Simulation summary

Measurements on Pt (Fm-3m) find a longitudinal speed of sound of 3.96 km/s (298 K), a transverse speed of sound of 1.67 km/s (298 K) and a Debye temperature of 233 K (approximate value). CHGNet 0.3.0 (machine-learned potential) predicts that face-centered cubic Pt has a longitudinal speed of sound in a polycrystal of 3.639 km/s, a transverse speed of sound in a polycrystal of 1.152 km/s and an elastic Debye temperature of 155.9 K.

DFT (PBEsol) predicts that ordered Cd$_{0.5}$Zn$_{0.5}$O (space group R3m) has a lowest optical phonon at the zone centre (negative if imaginary) of 60.95 cm⁻¹.

DFT-LDA predicts that LaNdB$_{8}$C$_{4}$ (space group I4/mmm) (remark: not the ground state) has a lattice constant a of 5.844 Å, a lattice constant c of 7.370 Å, a density of 5.511 g/cm³ and a mean distance to the nearest neighbour of 1.748 Å.

DFT-LDA gives CuBiAsCl (space group R3m) a hole mass (harmonic mean over directions) of 0.664 m_e.

DFT (PBE) predicts that rhombohedral BaTiO$_{3}$ (ε$_{biax}$ = -2.4% in the (0001) plane) has an energy relative to the unstrained cell of 15.43 meV/atom and a mean in-plane stress, positive in tension of -7.816 GPa.

Measurements on In (A6 (tetragonal), I4/mmm) find a shear modulus of 3.63 GPa. Measurements on In (I4/mmm) find a Poisson's ratio of 0.45 (polycrystal, ultrasonic pulse-echo). Measurements on In (face-centred tetragonal, I4/mmm) find a Young's modulus of 10.8 GPa. MACE-MPA-0 (machine-learned potential) predicts that In (space group Fm-3m) has a shear modulus (Hill average) of 3.28 GPa, a Young's modulus (Hill average) of 9.47 GPa, an elastic constant C11 of 31.07 GPa, an elastic constant C12 of 28.15 GPa, an elastic constant C44 of 5.58 GPa and a Poisson's ratio (Hill average) of 0.446.

DFT (PBE) gives WMoGe$_{2}$Si$_{2}$ (space group P4mm) (+1% strain applied along the [110] axis) a mean transverse strain of -0.142 %.

DFT (PBE) predicts that ordered Sn$_{0.5}$Si$_{0.5}$C (space group P3m1) (ε$_{biax}$ = +1.2% in the (0001) plane) has a lattice constant a of 3.389 Å, a lattice constant c of 16.47 Å, a density of 5.194 g/cm³, a mean distance to the nearest neighbour of 2.001 Å, a shortest distance from Si to its first shell of neighbours of 1.868 Å and a longest distance from Si to its first shell of neighbours of 2.044 Å.

PET-OMat-S (machine-learned potential) predicts that In$_{2}$GaAsSb$_{2}$ (space group P3m1) (remark: without LO-TO splitting) has a highest zone-center phonon frequency of 198 cm⁻¹.

In experiments on EuB6 (Pm-3m), the highest zone-centre phonon is 1238 cm⁻¹ (powder, A1g mode, Raman). DFT (PBEsol) predicts that EuB$_{6}$ (space group Pm$\bar{3}$m) (remark: without LO-TO splitting) has a highest zone-center phonon frequency of 1286 cm⁻¹.

Measurements on unstrained ZnO (P63mc) find a volume of 11.90 Å³/atom (298 K, diffraction). rigid-ion Morse (force field) gives rocksalt ZnO (ε$_{biax}$ = -3% in the (110) plane) a volume of 8.7 Å³ per atom.

PET-OMat-S (machine-learned potential) gives Mn$_{2}$FeTe$_{3}$ (space group R$\bar{3}$c) (ε$_{biax}$ = -1.5% in the (0001) plane) a volume of 21.2 Å³ per atom.

PET-MAD-S 1.6 (machine-learned potential) gives BaFe$_{2}$PAs (space group I4mm) (+3% biaxial strain in (110), no Poisson relaxation) an energy relative to the unstrained cell of 19.90 meV/atom and a mean in-plane stress, positive in tension of 5.409 GPa.

SevenNet-l3i5 (machine-learned potential) predicts that InGa$_{4}$AlAs$_{6}$ (space group P3m1) has a formation energy of -0.33 eV per atom.

MACE-MPA-0 (machine-learned potential) gives ordered PtGe$_{0.25}$Si$_{0.75}$ (space group Pm) (+0.5% strain applied along the [010] axis) a volume of 15.6 Å³ per atom.

In the lab, PbTe (Fm-3m) shows a bulk modulus of 45.6 GPa (rock salt, 0 K, ultrasonic wave velocity in single crystal). DFT (PBE) gives B1 PbTe a bulk modulus of 38 GPa.

DFT (PBE) predicts that thortveitite-type In$_{2}$Ge$_{2}$O$_{7}$ (space group C2/m) (ε$_{biax}$ = +3.6% in the (010) plane) has a mean electron effective mass of 0.20 electron masses.

RPBE gives Sn$_{4}$SSe$_{2}$Te (space group C2/m) (remark: doubtful: it includes the strain energy of another functional's geometry) a formation energy of -0.36 eV per atom.

MACE-MPA-0 (machine-learned potential) gives Cu$_{6}$MnO$_{8}$ (space group R$\bar{3}$m) (remark: without LO-TO splitting) a highest zone-center phonon frequency of 509 cm⁻¹.

SevenNet-0 (machine-learned potential) predicts that LiGaSn$_{2}$O$_{6}$ (space group R3) has a bulk modulus of 133 GPa.

PBE0@PBE predicts that Y$_{2}$AlBN$_{4}$ (space group Cm) (under 7.5 GPa pressure) has a calculated band gap of 3.73 eV.

DFT (PBE) predicts that GeSi3C6 (space group Cm) (-2% biaxial strain in the (001) plane) has a density of states within about 0.2 eV of the Fermi level of 0.171 states/eV per atom, an energy relative to the unstrained cell of 10.06 meV/atom and a mean in-plane stress, positive in tension of -8.003 GPa.

r2SCAN meta-GGA gives Pd$_{3}$Cu$_{3}$Ge$_{2}$ (space group R$\bar{3}$m) (under 4 GPa pressure) a volume of 13.4 Å³ per atom.

PET-OMat-S (machine-learned potential) gives Nb2CoCu (space group Pm) a bulk modulus of 181 GPa.